Computed values

tetragonal In3GaSe4 in I422, (110) plane strained biaxially by -1.2% by PET-MAD-S 1.6 (machine-learned potential) -> energy relative to the unstrained cell 1.413 meV/atom, mean in-plane stress, positive in tension -0.717 GPa
monoclinic Cu2BiSbO4 in P21/m by HSE -> calculated band gap 1.26 eV
BiTaSe4, atomically thin sheet, +0.5% in-plane uniaxial strain perpendicular to the shortest lattice vector by GGA-PBE -> transverse strain in the plane -0.167 %
orthorhombic SnGeS2 in Pmn21 by HSE06@PBE -> calculated smallest direct gap 1.600 eV
rhombohedral Sn4P3 in R-3m by rev-vdW-DF2 -> formation energy -0.08 eV per atom
monoclinic Li4AgAlSn2 in C2/m by PET-OMAD-S (machine-learned potential) -> volume 19.0 Å³ per atom
rhombohedral GaInAsSb in R3m by GGA-PBEsol -> density 5.570 g/cm³, mean distance to the nearest neighbour 2.549 Å, lattice constant a 4.317 Å, lattice constant c 21.13 Å, mean distance from the In site to its 4 nearest neighbours 2.688 Å
LuNi2B2C in I4/mmm, +3.6% biaxial strain in the (110) plane by PBE+SOC -> density of states within about 0.2 eV of the Fermi level 0.490 states/eV per atom
Sn3PO4F3 in R3, +1% biaxial strain in the (0001) plane, other dimensions held by HSE06@PBE -> calculated band gap 4.90 eV [measured: unstrained Sn3PO4F3 (R3): band gap 4.31 eV (powder, 295 K, diffuse reflectance)]
tetragonal CuIn4 in I4/mmm, -1.5% [100] uniaxial strain by PET-OMAD-S (machine-learned potential) -> volume 22.0 Å³ per atom
wurtzite InP in P63mc by LDA -> mean electron effective mass 0.05 electron masses [measured: InP (P63mc): electron mass 0.078 m_e (nanostructure, along c, magneto-photoluminescence up to 29 T)]
orthorhombic V7FeO12F4 in Amm2 by PBE+U -> lattice constant a 12.13 Å, lattice constant b 6.380 Å, lattice constant c 6.874 Å
tetragonal Pb3Zr2Te7 in I4/mmm by r²SCAN+SOC -> density of states within about 0.4 eV of the Fermi level 0.408 states/eV per atom
orthorhombic Pb2ZrSnO6 in Pmm2, using the Pb2TiSnO6 cell parameters by GGA-PBEsol -> hole mass (harmonic mean over directions) 0.532 m_e
cubic Ca2TiMnO6 in Fm-3m by r²SCAN (remark: not the ground state) -> net magnetic moment 0.30 μB per atom
beta-tin Si in I41/amd, -2.4% [110] uniaxial strain by r²SCAN -> volume 15.0 Å³ per atom [measured: unstrained Si (Fd-3m): volume 20.02 Å³/atom (298 K, diffraction)]
trigonal GeInSb3S7 in P3m1 by rVV10 -> formation energy -0.43 eV per atom
hexagonal SiO2 in P6222, -0.75% [1-100] uniaxial strain by r²SCAN+D3(BJ) (remark: doubtful) -> hole mass (harmonic mean over directions) 2.704 m_e
B2 CsCl, +1.5% equibiaxial strain in (111), other strain components zero by B3PW91 -> calculated band gap 6.97 eV [measured: unstrained CsCl (Pm-3m): band gap 8.2 eV]
Ni4AgCuSn2 in R-3m by AM05 -> density of states within about 0.2 eV of the Fermi level 0.523 states/eV per atom
Sb2S3 in Pnma by PBE+D3(BJ) -> longest distance from S to its first shell of neighbours 2.670 Å
InGa2Al2As5 in Cm, -2% biaxial strain in the (001) plane by r²SCAN -> volume 23.2 Å³ per atom
trigonal Ga2AlAs2Sb in P3m1 by GGA-PBE -> volume 26.2 Å³ per atom
orthorhombic Hf2ZrS6 in Immm by GGA-PBE -> density of states within about 0.2 eV of the Fermi level 0.178 states/eV per atom
PbSnO2, atomically thin sheet by LDA -> ionization potential 4.85 eV
trigonal CuBiNF in P3m1 by BLYP -> volume 18.6 Å³ per atom
Ga2AlAs3 in P3m1, -2.4% biaxial strain in the (10-10) plane, other dimensions held by GFN1-xTB (tight binding) (remark: without LO-TO splitting) -> highest zone-center phonon frequency 357 cm⁻¹
orthorhombic PdAuPb8 in C222, using the PdAuSn8 cell parameters by revTPSS (remark: doubtful) -> density of states within about 0.2 eV of the Fermi level 0.482 states/eV per atom
GaSb in I-4m2, -2.25% uniaxial strain along [110], other dimensions held by LAK -> calculated band gap 0.00 eV [measured: unstrained GaSb (F-43m): band gap 0.73 eV (298 K)]
cubic Sc11IrCo3 in Fm-3m by GGA-PBE -> formation energy -0.31 eV per atom
tetragonal Mn6Hg2CN in P4/mmm by GGA-PBE -> formation energy 0.00 eV per atom
Pb2SnTiO6 in P4/mmm, at 6 GPa by GGA-PBE -> calculated band gap 1.83 eV